| Formula | Symmetry | System | Method | Atomic volume [Å3/atom] | lab value |
|---|---|---|---|---|---|
| NiTi austenite | - | - | PET-OMat-S (machine-learned potential) | 13.6 | NiTi (P21/m): volume = 13.73 Å³/atom (diffraction) |
| Ni3Zn | Pm-3m | - | SevenNet-l3i5 (machine-learned potential) | 11.4 | - |
| tetragonal AgZr2 | I4/mmm, #139 | - | DFT (PBEsol) | 20.5 | volume = 21.08 Å³/atom (diffraction) |
| trigonal AsBiTe2 | P3m1, #156 | - | PBE+D3(BJ) | 29.6 | - |
| tetragonal As2BaCo2 | I4/mmm, #139 | +3% isotropic strain within the (001) plane | DFT (PBEsol) | 19.0 | - |
| NaCl-type zirconium monophosphide | - | under an applied pressure of 7.5 GPa | LAK | 18.0 | ZrP (Fm-3m) at ambient pressure: volume = 18.30 Å³/atom (diffraction) |
| orthorhombic Ba2O9SrTi3 | Amm2, #38 | - | DFT (PBEsol) | 12.4 | - |
| orthorhombic Cd5S3SeTe | Imm2, #44 | under an applied pressure of 4 GPa | DFT (PBE) | 26.7 | - |